Simulation summary

Crystal & Symmetry & Case & Theory & Remark & Result & observed \\
\hline
ScMnPt$_2$ & P4/mmm, tetragonal & - & PBEsol & - & a-axis lattice constant 4.061 Å; unit-cell edge length c 3.725 Å; density ρ 13.24 g/cm³; mean nearest-neighbour distance 2.755 Å & - \\
Ag$_2$AlGaTe$_4$ & Pc, monoclinic & - & PET-OMat-S (machine-learned potential) & without LO-TO splitting & highest-frequency Γ mode without LO–TO splitting 303 cm⁻¹ & - \\
beta-gallium(II) selenide & P6$_3$/mmc, hexagonal & -1% uniaxial strain along [0001] & SevenNet-0+D3(BJ) (machine-learned potential) & - & volume 24.6 A^3/atom & unstrained GaSe (P63/mmc): volume = 24.24 Å³/atom (diffraction) \\
Ga$_4$N$_2$PAs & P3m1, trigonal & P3m1 order with 10% unlike pairs & PET-OMat-S (machine-learned potential) & - & volume 16.6 A^3/atom & - \\
Ni$_7$Zn$_3$ & C2/m, monoclinic & spins ferromagnetic & PBEsol & - & total magnetic moment per atom 0.16 Bohr magnetons per atom & - \\
Fe$_5$Pt$_6$Pd & Cmmm, orthorhombic & - & r²SCAN & - & density ρ 15.17 g/cm³; mean nearest-neighbour distance 2.650 Å; a-axis lattice constant 3.882 Å; b 11.73 Å; unit-cell edge length c 7.481 Å; average of the 12 shortest interatomic distances from the Pd site 2.731 Å & - \\
Ge$_3$SiC$_4$ & P$\bar{6}$m2, hexagonal & -2% uniaxial strain along [11-20] & rev-vdW-DF2 & - & volume 15.0 A^3/atom & - \\
coesite (silicon dioxide) & - & - & evGW0@r2SCAN & - & strong-absorption onset (α = 10 μm⁻¹) 10.85 eV; reflectivity at 589 nm 4.028 %; 589 nm refractive index 1.502; imaginary part of the refractive index at 589 nm 0.000; 193 nm refractive index 1.570; imaginary part of the refractive index at 193 nm 0.000 & refractive index = 1.596 (coesite, single value) \\
MnNi$_2$Al$_5$ & I4/mmm, tetragonal & - & r²SCAN & - & calculated bandgap 0.00 eV & - \\
VSnSe4 & C2/m & - & r2SCAN+rVV10 & - & total magnetic moment per atom 0.18 Bohr magnetons per atom & - \\
Mg4AuCu2Al & C2/m & +0.75% shear strain between [100] and [010] & PBEsol & - & calculated bandgap 0.00 eV & - \\
HfNiSi$_2$ & Pmn2$_1$, orthorhombic & on the lattice of NiPtSi2 & SCAN & - & average DOS within approximately ±0.2 eV of the Fermi level 0.287 states/eV per atom & - \\